DFT results

1. ordered In0.5AlGa0.5S3 (R3), +2.4% (11-20) biaxial strain: PET-MAD-S 1.6+D3(BJ) (machine-learned potential) volume 18.9 Å³/atom
2. SrFePt (Imma), +2.4% strain along [100], no Poisson relaxation: PET-OMat-S (machine-learned potential) ΔE vs. the undeformed cell 5.497 meV/atom, uniaxial tensile stress (negative in compression) 3.513 GPa
3. LaScAl2O6 (R32): GGA-PBE ΔE_f -3.16 eV atom⁻¹
4. Hf3TiN2 (Cc): r2SCAN+D3(BJ)-ATM (remark: doubtful: it includes the strain energy of another functional's geometry) ΔE_f -1.38 eV atom⁻¹
5. ordered Ge0.1875Si0.8125 (Cm): GGA-PBE calculated min. direct gap 0.576 eV
6. KCuH2O2 (C2): r²SCAN (remark: doubtful) hole conductivity effective mass (directional harmonic mean) 8.846 mₑ
7. K2CoNiF6 (P4/mmm): GGA-PBE (remark: doubtful: a missing or small moment may come from starting with too little spin, or none) mean density of states in a window of roughly ±0.2 eV centred on E_F 0.532 states/eV per atom
8. CuIn2GeO6 (P-6m2), -3% (11-20) biaxial strain: LDA calculated band-gap energy 0.00 eV
9. double perovskite LiLa2RuO6, +1.5% (100) biaxial strain: GGA-PBE (remark: not the ground state) largest on-site spin moment 1.911 μB, ΔE vs. the undeformed cell 2.786 meV/atom, mean biaxial stress (tension positive) 2.613 GPa; vs observed: unstrained LiLa2RuO6 (P21/c): ordered moment = 2.2 μB (powder, for Ru, neutron diffraction)
10. Sn3Ge6Si (R3m), +1% biaxial strain in the (0001) plane, other dimensions held: GGA-PBEsol mean density of states in a window of roughly ±0.2 eV centred on E_F 0.056 states/eV per atom, ΔE vs. the undeformed cell 2.076 meV/atom, mean biaxial stress (tension positive) 1.408 GPa
11. Cd3Mg4S4Se3 (R3m): LAK (remark: doubtful: the differences between the cells may be largely numerical noise or rounding) hole conductivity effective mass (directional harmonic mean) 0.546 mₑ
12. Ca2OF2 (Cmmm), under 3 GPa: r²SCAN (remark: doubtful) hole conductivity effective mass (directional harmonic mean) 2.608 mₑ